Computed values

GaInN2 [No. 166], (010) face, 6.4 Å thick film by DFT (PBE) → calculated energy band gap 0.00 eV [experimental value: In0.5Ga0.5N (alloy, wurtzite, P63mc): band gap 1.75 eV (film, 295 K, optical absorption)]
CoMnS2 [No. 166], (11-20) face, 5.3 Å thick film by DFT (PBEsol) → calculated energy band gap 0.00 eV